| Compound | Space group | System | Functional | Remark | Result | measured |
|---|---|---|---|---|---|---|
| As1 In3 S3 | No. 8 | - | HSE06 hybrid DFT | - | cell volume per atom 28 Å³ per atom | - |
| As1 B6 N1 P4 | No. 156 | - | WC | doubtful: the gap is so narrow that the bands may be inverted | electron effective mass m* 0.30 mₑ | - |
| Bi1 Ca2 Mn1 O6 | No. 12 | -2.4% uniaxial strain along [010] | r2SCAN meta-GGA | - | net spin moment 0.3 μB per atom | - |
| Au1 Ga1 Te2 | No. 122 | - | DFT-LDA | - | cell volume per atom 29 Å³ per atom | - |
| TaCr2 | P63/mmc | - | HSE06 hybrid DFT | - | ΔHf 0.6 eV per atom | TaCr2 (phase not stated): formation enthalpy = -27 kJ/mol, or -0.0933 eV/atom |
| Mn2PtNi9 | P4/mmm | - | MACE-MPA-0 (machine-learned potential) | - | bulk modulus B 194 GPa | - |
| NbReS4 | R3m | - | r²SCAN+D3(BJ) | - | computed band-gap energy 0.0 eV | NbReS4 (alloy, P-6m2): optical gap = 1.03 eV (1 layer, FTIR absorption onset) |
| MoCo4Pt | F-43m | - | MACE-MPA-0 (machine-learned potential) | without LO-TO splitting | highest phonon wavenumber at q = 0 (without LO–TO splitting) 252 cm⁻¹ | - |
| CsLaO2 | R-3m | - | DFT (PBEsol) | - | min. optical phonon freq. at Γ (imag. as negative) 42.23 cm⁻¹ | - |
| Cd2 O8 Ta3 | No. 12 | - | HSE06 hybrid DFT | - | electronic density of states near the Fermi level (within about 0.4 eV) 0.211 states/eV per atom | - |
| Al2 Cd2 Se3 Te2 | No. 164 | -1.5% biaxial strain in the (0001) plane | HSE06+D3 | - | computed min. direct gap 1.838 eV; total energy per atom referenced to zero strain 4.208 meV/atom; mean biaxial stress (tension positive) -1.570 GPa | - |
| Sb1 Sc1 Se3 | - | 2D form | DFT-LDA | - | min. optical phonon freq. at Γ (imag. as negative) 60.76 cm⁻¹ | - |